Experiment gives BAsO4 (I-4) at ambient pressure a volume of 11.26 Å³/atom (diffraction). At the MS2 level, cristobalite-type BAsO4 (9 GPa) shows a mean atomic volume of 10 A^3/atom.
At the DFT (PBE) level, ordered CaSe0.25S0.75 [Pm-3m, cubic] shows a mean atomic volume of 24 A^3/atom.
Measurements on AlAs (F-43m) find a volume of 22.67 Å³/atom (diffraction). At the CHGNet 0.3.0 (machine-learned potential) level, B3 AlAs shows a mean atomic volume of 24 A^3/atom.
At the DFT (PBEsol) level, GaBPSb [P3m1, trigonal] shows a mean atomic volume of 19 A^3/atom.
When BP (F-43m) at ambient pressure is measured, the volume is 11.68 Å³/atom (diffraction). According to DFT (PBEsol), zinc-blende BP [F-43m, cubic] (10 GPa) has a mean atomic volume of 11 A^3/atom.
Experiment gives Lu (P63/mmc) a volume of 29.50 Å³/atom (diffraction). According to MACE-MPA-0 (machine-learned potential), hcp Lu has a mean atomic volume of 29 A^3/atom.
As measured, Li2O (Fm-3m) at ambient pressure has a volume of 8.18 Å³/atom (diffraction). At the PET-OMAD-S (machine-learned potential) level, Li2O [Fm-3m, cubic] (8 GPa) shows a mean atomic volume of 7 A^3/atom.
At the rev-vdW-DF2 level, CdZn2S3 [I-4m2] shows a mean atomic volume of 22 A^3/atom.
At the r2SCAN meta-GGA level, AlHf2 [I4/mcm, tetragonal] shows a mean atomic volume of 20 A^3/atom.
As measured, SiC (R3m) has a volume of 10.36 Å³/atom (diffraction). According to PET-MAD-S 1.6 (machine-learned potential), SiC [Imm2, orthorhombic] has a mean atomic volume of 11 A^3/atom.
In experiments on unstrained GaN (P63mc), the volume is 11.52 Å³/atom (diffraction). At the Stillinger-Weber (force field) level, wurtzite GaN ((11-20)-plane biaxial strain: -0.8%) shows a mean atomic volume of 11 A^3/atom.
At the SevenNet-l3i5 (machine-learned potential) level, Ba2InTaO6 [Fm-3m] shows a mean atomic volume of 15 A^3/atom.
According to PET-OMAD-S (machine-learned potential), LiInSe2 [R-3m] has a mean atomic volume of 21 A^3/atom.
According to DFT (PBEsol), ordered AlAs0.5P0.5 [P-4m2, tetragonal] (2/2 superlattice) has a mean atomic volume of 22 A^3/atom.
At the DFT (PBEsol) level, PdBiSe [P213] shows a mean atomic volume of 22 A^3/atom.
Experiment gives unstrained MoP (P-6m2) a volume of 14.35 Å³/atom (diffraction). At the DFT (PBEsol) level, hexagonal MoP (ε_[0001] = +1.6%, uniaxial) shows a mean atomic volume of 14 A^3/atom.